Q: What does HSE06 give for Nb6IrAl [Pm-3]?
A: The calculated band gap is 0.00 eV.

Task: estimate the r²SCAN+D3(BJ)-ATM result for Ga5NPAs3 [Cm].
Answer: hole mass (harmonic mean over directions) 0.110 m_e

Q: What does r²SCAN+D4 give for RbClF2 [R-3m]?
A: The lowest optical phonon at the zone centre (negative if imaginary) is 62.72 cm⁻¹, the mean electronic relative permittivity is 2.022, the long-wavelength refractive index (mean over directions) is 1.422 and the birefringence (extraordinary less ordinary index) is 0.237.

Task: estimate the r²SCAN+SOC result for PbGa2Te4 [Cccm].
Answer: hole mass (harmonic mean over directions) 0.450 m_e

Task: estimate the PBEsol result for A-type Y2O3 [P-3m1] (+0.75% uniaxial strain along [1-100]) (remark: without LO-TO splitting).
Answer: top optical phonon 506 cm⁻¹
When unstrained Y2O3 (Ia-3) is measured, the highest zone-centre phonon is 592 cm⁻¹ (powder, Raman).

Q: What does HSE06 give for calcium titanium oxide [R-3]?
A: The calculated band gap is 5.48 eV.
In experiments on CaTiO3 (Pnma), the band gap is 3.51 eV (powder, 295 K, UV-vis).

Q: What does HSEsol give for PtNiGeSi [Pmm2] (at 5 gigapascals)?
A: The lowest optical phonon at the zone centre (negative if imaginary) is 140.7 cm⁻¹.

Q: What does rVV10 give for ScAlSb2S6 [R3m] (remark: doubtful)?
A: The mean electron mass is 0.30 electron masses.

Task: estimate the HSEsol result for TiGe2 [I4/mmm] (on the lattice of MoGe2).
Answer: calculated band gap 0.00 eV
Experimentally, unstrained TiGe2 (Fddd) has a band gap of 0 eV (metallic, no gap).

Q: What does r²SCANh give for In5PAs2Sb2 [Imm2]?
A: The calculated band gap is 0.46 eV.

Task: estimate the GLLB-SC result for Mg2Cd4S3Se3 [Cm] (keeping the Mg2Pb4S3Se3 lattice).
Answer: calculated smallest direct gap 1.542 eV

Task: estimate the SevenNet-l3i5 (machine-learned potential) result for SrBi2S6 [P-31m] (uniaxially strained by -1% along [1-100]).
Answer: lowest optical phonon at the zone centre (negative if imaginary) 49.26 cm⁻¹

Task: estimate the SG4 result for Ba2HfS2Se2 [I4/mmm] (biaxial ε∥ = -1.2%, (001) plane).
Answer: calculated band gap 0.43 eV

Q: What does SevenNet-l3i5 (machine-learned potential) give for CuCd2GaSe4 [I-4] (ε_biax = -3.6% in the (110) plane, all other strains zero) (remark: without LO-TO splitting)?
A: The top optical phonon is 248 cm⁻¹.

Task: estimate the PBEsol result for KICl2 [R-3m] (on the lattice of RbICl2).
Answer: lowest optical phonon at the zone centre (negative if imaginary) 16.21 cm⁻¹

Q: What does PBEsol give for Y3AuZn2 [P4/mmm]?
A: The lowest optical phonon at the zone centre (negative if imaginary) is 65.49 cm⁻¹, the resistivity from phonons at 300 K (in the basal plane) is 53.83 μΩ cm, the resistivity from phonons at 300 K (along c) is 82.59 μΩ cm, the electron-phonon coupling constant λ is 0.558 and the electrons' mean free path at 300 K is 2.879 nm.